Task: estimate the optB86b-vdW result for MnV2O4 (Fd-3m).
Answer: average volume per atom 11 Å3/atom
In experiments on it, the volume is 11.04 Å³/atom (diffraction).

Task: estimate the r2SCAN+D4 result for alpha-Na2B4O7 (P-1).
Answer: average volume per atom 11 Å3/atom
As measured, it has a volume of 11.34 Å³/atom (298 K, diffraction).

Q: What does vdW-DF2 give for Li2O (Fm-3m)?
A: The average volume per atom is 8 Å3/atom.
Experiment gives Li2O (Fm-3m) a volume of 8.26 Å³/atom (diffraction).

Q: What does vdW-DF2 give for stibnite antimony trisulfide?
A: The average volume per atom is 29 Å3/atom.
When it is measured, the volume is 24.37 Å³/atom (diffraction).

Q: What does r2SCAN0 give for LuIr2 (Fd-3m)?
A: The average volume per atom is 17 Å3/atom.
Measurements on it find a volume of 17.30 Å³/atom (diffraction).

Task: estimate the RPBE result for HoIr (Pm-3m, no. 221).
Answer: average volume per atom 20 Å3/atom
Experiment gives it a volume of 19.36 Å³/atom (diffraction).

Q: What does vdW-DF2 give for AlB2-type scandium diboride (P6/mmm, no. 191)?
A: The average volume per atom is 10 Å3/atom.
Experiment gives ScB2 (P6/mmm) a volume of 10.08 Å³/atom (diffraction).

Q: What does revTPSS give for lanthanum oxysulfate (La2O2(SO4)) (C2/c, no. 15)?
A: The average volume per atom is 14 Å3/atom.